Simulation summary

Calculations on Mn2Co3Al (space group Cmmm, No. 65) (under biaxial strain of +0.75% in the (100) plane) with WC yield a magnetic moment of 1.3 μB/atom.

With HSE06+BSE, we obtain for YHBrI (space group P63mc, No. 186) (+2% strain along [0001], no Poisson relaxation) a binding energy of the lowest direct exciton of 0.456 eV and a refractive index at 589 nm with excitons of 2.437.

With N12, we obtain for TiRuAl2 (space group Fm-3m, No. 225) a formation energy of -0.5 eV/atom.

Calculations on rock-salt SrO (space group Fm-3m, No. 225) with PBEsol+D3 yield a volume of 17 Å³/atom. In experiments on it, the volume is 17.18 Å³/atom (diffraction).

With r²SCAN, we obtain for Na2HgSiS4 (space group I-42m, No. 121) (remark: without LO-TO splitting) a highest zone-center phonon of 528 cm-1.

With r²SCAN+rVV10, we obtain for MnPtNi4 (space group Cmmm) a density of states within about 0.2 eV of the Fermi level of 0.721 states/eV per atom, a spin polarisation near the Fermi level of -49.71 % and a largest spin moment on one atom of 3.794 μB.

Calculations on CrB-type NiB with r²SCAN yield a lattice constant a of 2.918 Å, a lattice constant b of 7.311 Å, a lattice constant c of 2.963 Å, a density of 7.304 g/cm³ and a mean distance to the nearest neighbour of 1.935 Å. Experimentally, it has a = 2.925, b = 7.396, c = 2.966 Å (diffraction, on the paper's own axes) and a density of 7.13 g/cm³ (CrB type).

With optB88-vdW, we obtain for Cu2ZnPbS4 (space group I-42m, No. 121) (remark: without LO-TO splitting) a highest zone-center phonon of 303 cm-1.

Calculations on Sr2HfO4 (space group Pbam, No. 55) with r²SCAN (remark: without LO-TO splitting) yield a highest zone-center phonon of 643 cm-1.

With PBEsol, we obtain for KTlSeS (space group Ima2, No. 46) ([010] axis strained uniaxially by +0.75%) a volume of 27 Å³/atom.

Calculations on Bi2RuAlO6 (space group R-3) with MACE-MPA-0 (machine-learned potential) yield a volume of 12 Å³/atom.

Calculations on MgAg2Cu (space group I4/mmm, No. 139) (under biaxial strain of -1.2% in the (110) plane) with PBEsol (remark: without LO-TO splitting) yield a highest zone-center phonon of 277 cm-1.

Calculations on RhNiAl2 (space group Fm-3m, No. 225) with SevenNet-l3i5 (machine-learned potential) yield a lowest optical phonon at the zone centre (negative if imaginary) of 156.8 cm⁻¹.

Calculations on Mg3La (space group Pm-3m, No. 221) with r²SCAN (remark: without LO-TO splitting) yield a highest zone-center phonon of 199 cm-1.

With HISS, we obtain for NaMoAl2F6 (space group Fm-3m, No. 225) (in the unit cell of NaMoTl2F6) a largest spin moment on one atom of 2.013 μB.

With GAM, we obtain for A15 V3Sn ([110] axis strained uniaxially by -1.5%) a density of states within about 0.2 eV of the Fermi level of 1.568 states/eV per atom, an energy relative to the unstrained cell of 1.013 meV/atom and a uniaxial stress, positive in tension of -1.372 GPa.